Simulation summary

Q: What does DFT-r2SCAN give for a (2 1 1) slab of PbBi12O20 sillenite?
A: The surface energy is 0.54 J/m2.

When YTe (Fm-3m) is measured, the volume is 28.57 Å³/atom (diffraction).
Task: estimate the DFT-r2SCAN result for NaCl-type YTe.
Answer: volume 29.3 Å³/atom

Task: estimate the r2SCAN+U result for LaGdCuTiO6 [P21/m] (remark: without LO-TO splitting).
Answer: highest zone-center phonon 728 cm-1

Task: estimate the DFT-r2SCAN result for a (0 0 1) slab of Zr8Ta3SbO26 [Pnc2] (remark: may be polar).
Answer: surface energy 1.78 J/m2